Computed values

| Crystal | Space group | System | expt. | Method | Remark | Maximum zone-center phonon frequency (no LO-TO splitting) [cm⁻¹] |
|---|---|---|---|---|---|---|
| tetradymite-type Sb<sub>2</sub>SeTe<sub>2</sub> | - | - | highest zone-centre phonon = 168 cm⁻¹ (rhombohedral tetradymite-type, 300 K, polarised micro-Raman) | PBEsol+D3(BJ)-ATM | without LO-TO splitting | 181 |
| BiScSb<sub>2</sub>Se<sub>2</sub>Te<sub>4</sub> | Pm, No. 6 | +0.5% biaxial strain in the (010) plane | - | rVV10 | without LO-TO splitting | 210 |